crystal & space group & system & method & remark & result & experimental value \\
\hline
NaCl-type TlBr(001) slab & - & film 13.5 angstroms in thickness & optB88-vdW & - & electron affinity 2.94 eV & - \\
4H-Cu & - & - & PBE & - & density of states within about 0.2 eV of the Fermi level 0.314 states/eV per atom; mean Fermi velocity 9.797 10⁵ m/s & - \\
NaBeAs(11-20) slab & P63/mmc, No. 194 & film 7.6 angstroms in thickness & HSEsol & - & ionization energy 5.07 eV & - \\
δ-TiCu & P4/mmm & neutral Cu vacancy, 32-atom cell & r2SCAN & - & mean outward shift of the defect site's first shell of neighbours -0.007 Å; largest shift of a host atom 0.133 Å & - \\
PtNiSi2(110) slab & P4mm, No. 99 & film 9.2 angstroms in thickness & r2SCAN+rVV10 & doubtful: it includes the strain energy of another functional's geometry & surface energy 1.04 J/m² & - \\
AlIn2GaAsP3 & Cm, No. 8 & - & r2SCAN & - & density 4.362 g/cm³; mean distance to the nearest neighbour 2.438 Å; lattice constant a 8.099 Å; lattice constant b 8.072 Å; lattice constant c 5.755 Å; β of the conventional cell 90.01 ° & - \\
MoCo2B4 & Immm, No. 71 & - & MACE-MPA-0 (machine-learned potential) & - & volume 8.2 Å³ per atom & volume 8.34 Å³/atom (diffraction) \\
α-WO3 & P4/ncc, No. 130 & - & vdW-DF-cx & - & theoretical band gap 1.03 eV & WO3 (monoclinic): band gap 2.6 eV (approximate value) \\
CoNiSi4 & P4/mmm, No. 123 & Ge_Si, -1% biaxial strain in the (001) plane, 1/16 doping & PBEsol & - & lattice constant a 3.733 Å; lattice constant c 5.436 Å; mean distance from the doped site to its 4 nearest neighbours 2.338 Å; change in volume per atom 0.690 % & - \\
cubic SrTiO3 & Pm-3m, No. 221 & - & SevenNet-l3i5 (machine-learned potential) & - & shear modulus (Hill average) 99.72 GPa; Young's modulus (Hill average) 249.1 GPa; elastic constant C11 300.5 GPa; elastic constant C12 97.94 GPa; elastic constant C44 98.69 GPa; Poisson's ratio (Hill average) 0.249 & shear modulus 117 GPa (cubic perovskite), Young's modulus 285 GPa, C11 311.6 GPa (cubic perovskite, single crystal, 295 K, resonant ultrasound spectroscopy), C12 100.64 GPa (cubic, single crystal, 298 K), C44 121.5 GPa (single crystal, 300 K), Poisson's ratio 0.24 \\
quartz (SiO2) & P3121, No. 152 & - & HSE06@PBE & - & theoretical smallest direct gap 7.876 eV & SiO2 (P42/mnm): optical gap 8.75 eV (single crystal, 290 K, optical absorption threshold) \\
Mg3SSeTe & P3m1, No. 156 & - & PBE & - & theoretical smallest direct gap 1.493 eV & - \\
SiTiN2(11-20) slab & R-3m, No. 166 & film 8.3 angstroms in thickness & MS2 & doubtful: it includes the strain energy of another functional's geometry & surface energy 2.47 J/m² & - \\
Cu2ZnPbS4(100) slab & I-4, No. 82 & film 5.5 angstroms in thickness & PBE & - & theoretical smallest direct gap 0.865 eV & - \\
zincite (ZnO) & - & (10-10) face, film 11.4 angstroms in thickness & PBE+D4 & doubtful: it includes the strain energy of another functional's geometry & surface energy 1.11 J/m² & - \\
HfTaSe4 & - & Cl substituting for Se (next to 1 Hf and 2 Ta) in a sheet, under -3% of biaxial strain in its plane, 12.5% Cl & RPBE & - & density of states within about 0.4 eV of the Fermi level 0.382 states/eV per atom & - \\
Sn2PtS2Se4 & Cm & - & PET-OMAD-S+D3(BJ) (machine-learned potential) & - & lowest optical phonon at the zone centre (negative if imaginary) 63.02 cm⁻¹ & - \\
ScGeSbTe4 & R3m, No. 160 & freestanding sheet, 1 layer thick & r2SCAN+rVV10 & doubtful: it includes the strain energy of another functional's geometry & formation energy -0.30 eV per atom & - \\
PbGeS2 & - & sheet & LDA & - & ionization energy 4.47 eV & - \\
TiRu2Cu & P4/mmm & (110) surface, 8.7 Å film & PBE & doubtful: it includes the strain energy of another functional's geometry & surface energy 2.03 J/m² & - \\
CdZn2Te3 & P63mc, No. 186 & Cu_Zn (site 1 of 2), on 1 of 12 sublattice sites & r2SCAN & - & lattice constant a 4.386 Å; lattice constant c 21.93 Å; mean distance from the doped site to its 4 nearest neighbours 2.604 Å; change in volume per atom -0.932 % & - \\
NiAs-type VP & P63/mmc, No. 194 & - & PBE & - & density of states within about 0.2 eV of the Fermi level 0.600 states/eV per atom & - \\
ordered Ge0.25Si0.75(100) slab & Fmm2, No. 42 & 5.8 Å slab, dangling bonds saturated with H & LDA & - & ionization energy 4.99 eV & - \\
YC6 & P63/mmc, No. 194 & - & PBEsol & - & lattice constant a 4.326 Å; lattice constant c 8.723 Å & - \\
Ga4AlSb5 & R3m & - & PET-OMat-S+D3(BJ) (machine-learned potential) & - & lowest optical phonon at the zone centre (negative if imaginary) 32.00 cm⁻¹ & - \\
CoSi & - & (001) slab, roughly 9 angstroms thick & PBE & - & lattice constant a 4.429 Å; lattice constant b 4.429 Å; mean distance to the nearest neighbour 2.309 Å; height between the outermost atoms 7.351 Å & - \\
CoNbO4 & C2/m, No. 12 & - & PET-MAD-S 1.6 (machine-learned potential) & - & volume 11.7 Å³ per atom & volume 11.76 Å³/atom (diffraction) \\
CaZn2Ge2(100) slab & P4/nmm, No. 129 & film 4.2 angstroms in thickness & PBE+D3(BJ) & - & theoretical band gap 0.00 eV & - \\
Si5C & P-6m2 & Ga substituting for Si (site 3 of 5), 1 in 30 & PBEsol & - & density of states within about 0.4 eV of the Fermi level 0.164 states/eV per atom & - \\
SD-Li2PNO2 & - & N_i⁰, relative to the pure elements, supercell of 48 atoms & SevenNet-l3i5 (machine-learned potential) & - & formation energy 3.35 eV & - \\
Cd3MgZn2S4Se2 & P3m1 & - & PBE & - & density 4.351 g/cm³; mean distance to the nearest neighbour 2.474 Å; lattice constant a 4.115 Å; lattice constant c 20.26 Å; mean distance from Zn to its 4 nearest neighbours 2.457 Å; mean distance from Mg to its 4 nearest neighbours 2.565 Å & - \\
ordered Sn0.0625Ge0.0625Si0.875 & Cm, No. 8 & - & PET-OMat-S (machine-learned potential) & - & longitudinal speed of sound in a polycrystal 7.309 km/s; transverse speed of sound in a polycrystal 4.371 km/s; elastic Debye temperature 518.6 K & - \\